According to DFT (r2SCAN), orthorhombic ZrB (Pnma) has a near-Fermi-level density of states (DOS, window half-width ≈ 0.2 eV) of 0.578 states/eV per atom, an arithmetic mean of the Voigt and Reuss shear moduli of 144.9 GPa, a modulus of elasticity (Hill average) of 341.5 GPa, an isotropic Poisson ratio (VRH) of 0.178, an isotropic aggregate VP of 7.706 km s⁻¹ and a transverse wave speed cT in a polycrystalline solid of 4.821 km s⁻¹.
At the DFT-PBEsol level, orthorhombic CrPO4 (Cmcm) (at a pressure of 15 GPa) shows a volume of 9 A^3/atom. Experiment gives CrPO4 (Imma) at ambient pressure a volume of 11.74 Å³/atom (diffraction).
According to MACE-MPA-0 (machine-learned potential), tetragonal Ir2RuTi (P4/mmm) has a volume of 15 A^3/atom.
According to PET-OMAD-S+D3(BJ) (machine-learned potential), 87R-SiC (R3m) (+2.4% biaxial strain in the (0001) plane, other dimensions held) has an elastic strain energy of 20.87 meV/atom and an average in-plane stress (σxx + σyy)/2 (tensile > 0) of 12.99 GPa.
At the hybrid DFT (HSE06) level, trigonal TiHf4Se5Te5 (P3m1) (uniaxial strain ∥ [1-100]: -0.75%) shows a near-Fermi-level density of states (DOS, window half-width ≈ 0.4 eV) of 0.183 states/eV per atom.
According to DFT (r2SCAN), rhombohedral Ni2Mn3CoFe2 (R3m) (remark: doubtful) has a volume of 13 A^3/atom.
At the DFT-PBEsol level, stannite Cu2MnSnS4 (I-42m) shows an a-axis length of 5.418 Å, a unit cell dimension c of 10.69 Å, a theoretical density of 4.542 g/cc, a ⟨dNN⟩ of 2.306 Å, a shortest Cu–neighbor distance in the first coordination shell of 2.274 Å and a maximum first-shell Cu–neighbour separation r_max of 2.274 Å. As measured, it has a = 5.506 Å (tetragonal) and a density of 4.343 g/cm³ (tetragonal, X-ray density).
According to DFT (r2SCAN), triclinic FeTeCl7 (P1) has a total magnetic moment per atom of 0.6 μ_B/atom.